DFT results

Formula & Space group & System & measured & Method & Remark & net spin moment [Bohr magnetons per atom] \\
\hline
MgCdHgMnO4 & Cm & on the lattice of MgCdHgZnO4 & - & DFT (r2SCAN) & - & 0.59 \\
orthorhombic Cu₂V₂TiTa₃ & Pmm2 & - & - & r2SCAN+D3(BJ) & - & 0.20 \\
hexagonal Co₃N & - & - & - & WC & - & 0.66 \\
full-Heusler AlFeCo₂ & - & +1.5% [111] uniaxial strain, lateral dimensions fixed & unstrained AlFeCo2 (L2_1 Heusler, partly disordered, Fm-3m): saturation moment per atom 1.323 μB (SQUID magnetometry) & optB88-vdW & - & 1.24 \\
MnPt2 & Immm & - & - & DFT (r2SCAN) & not the ground state & 1.41 \\
rhombohedral NiPdF₆ & R-3 & applied [0001]–[11-20] shear of +1.5% & unstrained NiPdF6 (LiSbF6 type, R-3): saturation moment per atom 0.177 μB (4.2 K, magnetization vs 1/H) & DFT (PBEsol) & - & 0.25 \\
rhombohedral SnCoO₃ & R-3 & - & - & r2SCAN+rVV10 & - & 0.60 \\
PdNiCl6 & R-3 & - & - & hybrid DFT (HSE06) & not the ground state & 0.25 \\
rhombohedral MoVF₆ & R-3 & +2.25% [11-20] uniaxial strain & - & DFT (PBEsol) & - & 0.62 \\
cubic IrMn₃ & Pm-3m & - & - & rMS-RPBEl & doubtful & 0.77 \\
tetragonal Hg₃MnSe₄ & P-42m & - & - & DFT (PBEsol) & - & 0.00 \\
rhombohedral Fe₃VZr₂ & R-3m & - & - & r2SCAN+rVV10 & doubtful & 0.64 \\